Calculated properties

zirconium monotelluride (space group P-6m2, #187), under uniaxial strain of +1.2% in the [0001] direction | DFT (PBEsol) | theoretical band gap: 0.00 eV
cubic boron arsenide (space group F-43m, #216), under biaxial strain of -1.5% in the (001) plane | DFT (r2SCAN) | direction-averaged hole mass mh (harmonic mean): 0.216 m_0 | E_strain: 6.965 meV per atom | mean biaxial stress (tension positive): -5.220 GPa
Zn2STe (space group P3m1, #156), under 2 GPa pressure | PET-OMat-S+D3(BJ) (machine-learned potential) | cell volume per atom: 23.0 Å³/atom
sodium iodide (space group Fm-3m, #225) | PBE0@PBE | theoretical minimum direct band gap: 5.411 eV; vs experiment: band gap 5.86 eV
copper indium sulfide (space group R-3m, #166) | DFT (PBE) | formation energy: -0.40 eV per atom; vs experiment: CuInS2 (I-42d): formation enthalpy -0.5744 eV/atom
beta-Si3N4 (space group P63/m), started as P63 | DFT (r2SCAN) | theoretical band gap: 4.99 eV; vs experiment: Si3N4 (amorphous): band gap 5.0 eV (stoichiometric)
AlSb (space group F-43m), +5.4% shear strain between [001] and [110] | HSEsol | theoretical minimum direct band gap: 1.953 eV; vs experiment: unstrained AlSb (F-43m): smallest direct gap 2.22 eV (300 K)
cadmium germanium nitride (space group R-3m, #166) | DFT (PBE) | cell volume per atom: 11.4 Å³/atom
ZrPd2Si2 (space group I4/mmm) | PET-OMAD-S (machine-learned potential) | K0: 167 GPa
PtAl (space group I41/amd, #141), in the unit cell of PtCu | WC | theoretical band gap: 0.00 eV; vs experiment: unstrained PtAl (cubic chiral B20 (FeSi type), P213): band gap 0 eV (metallic, no gap)
HfWN (space group P3m1, #156) | DFT (r2SCAN) | K0: 262 GPa
FeAg3 (space group Pm-3m, #221) | DFT (PBEsol) (remark: not the ground state) | K0: 123 GPa